First-principles data

GePdSiTi (Pmn21) by optPBE-vdW -> cell volume per atom 16.5 Å^3/atom
AsClSe (C2/m), at a pressure of 2 GPa by optB88-vdW -> cell volume per atom 23.6 Å^3/atom
AsGaIn2P2 (I-4m2) by DFT (LDA) -> cell volume per atom 24.1 Å^3/atom
Zn2SSe (R3m) by DFT-r2SCAN -> cell volume per atom 21.1 Å^3/atom
Hg6S4SeTe (P3m1) by DFT-r2SCAN -> cell volume per atom 28.1 Å^3/atom
N3NbTiZr (P6322) by DFT-HSE06 -> cell volume per atom 10.9 Å^3/atom
O5Sc2SeSr3 (P4/mmm) by DFT-PBEsol -> cell volume per atom 16.2 Å^3/atom
Cu2ScY (P4/mmm) by r²SCAN+D3(BJ) -> cell volume per atom 18.4 Å^3/atom
Al5PBi2Sb2 (R3m) by HISS -> cell volume per atom 28.1 Å^3/atom
tetradymite-type Bi2Se2Te, at a pressure of 6 GPa by GFN1-xTB (tight binding) -> cell volume per atom 25.0 Å^3/atom; vs observed: Bi2Se2Te (R-3m) at ambient pressure: volume = 29.43 Å³/atom (diffraction)
La2S3 (P-3m1) by OFR2 -> cell volume per atom 25.8 Å^3/atom; vs observed: La2S3 (Pnma): volume = 25.78 Å³/atom (diffraction)
rhodium aluminide (RhAl) (P213) by DFT-PBEsol -> cell volume per atom 13.6 Å^3/atom
Sc2CuO4 (P4/ncc) by DFT-HSE06 (remark: not the ground state) -> cell volume per atom 11.2 Å^3/atom
GaLiMn2O4 (I-42m) by DFT-r2SCAN (remark: not the ground state) -> cell volume per atom 12.1 Å^3/atom
Ni2SnZr2 (Cmmm), ε_biax = +1.5% in the (010) plane by DFT-r2SCAN -> cell volume per atom 17.9 Å^3/atom; vs observed: unstrained Ni2SnZr2 (P4/mbm): volume = 17.05 Å³/atom (diffraction)
Mo3Nb (Immm) by LAK -> cell volume per atom 16.9 Å^3/atom
chalcopyrite CuSe2Tl by PET-OMAD-S (machine-learned potential) -> cell volume per atom 25.1 Å^3/atom; vs observed: volume = 24.81 Å³/atom (diffraction)
tungstenite (tungsten(IV) sulfide) (P63/mmc), under uniaxial strain of +0.75% in the [11-20] direction by r²SCAN+rVV10 -> cell volume per atom 18.1 Å^3/atom; vs observed: unstrained WS2 (P63/mmc): volume = 17.68 Å³/atom (diffraction)
C3Mo4Si (Pmm2) by TPSS -> cell volume per atom 11.6 Å^3/atom
3R-silver indium oxide, under uniaxial strain of +1% in the [11-20] direction by DFT-r2SCAN -> cell volume per atom 14.9 Å^3/atom; vs observed: unstrained AgInO2 (R-3m): volume = 14.63 Å³/atom (diffraction)
CuAu-ordered Ga0.5Al0.5As (P-4m2), ε_biax = -0.75% in the (100) plane by DFT (LDA) -> cell volume per atom 22.3 Å^3/atom
PPt3Y (P4mm) by r²SCAN+SOC -> cell volume per atom 17.3 Å^3/atom
ordered InAs0.25Sb0.75 (P3m1) by PET-OMat-S (machine-learned potential) -> cell volume per atom 34.8 Å^3/atom
HfCu4Ga (F-43m) by HISS+SOC -> cell volume per atom 13.8 Å^3/atom
SSe4Sn2Te3Ti2 (P1) by DFT-r2SCAN -> cell volume per atom 33.1 Å^3/atom
MoTa4Ti (P-1) by PET-MAD-S 1.6 (machine-learned potential) -> cell volume per atom 17.6 Å^3/atom
magnesium metagermanate (MgGeO3) (P21/m) by rVV10 -> cell volume per atom 12.4 Å^3/atom; vs observed: MgGeO3 (C2/c): volume = 10.88 Å³/atom (293 K, diffraction)
ordered W0.5Mo0.5Rh (I4/mmm) by PET-OMAD-S (machine-learned potential) -> cell volume per atom 14.3 Å^3/atom
Cs6H4IBr (C2/m) by MACE-MPA-0 (machine-learned potential) -> cell volume per atom 38.7 Å^3/atom
Ba2ZrPdO6 (Fm-3m) by PET-OMAD-S (machine-learned potential) -> cell volume per atom 13.5 Å^3/atom
V2RhPt (P4/mmm) by DFT (LDA) -> cell volume per atom 13.2 Å^3/atom
YPb2NbO6 (C2/m) by DFT-PBEsol -> cell volume per atom 14.2 Å^3/atom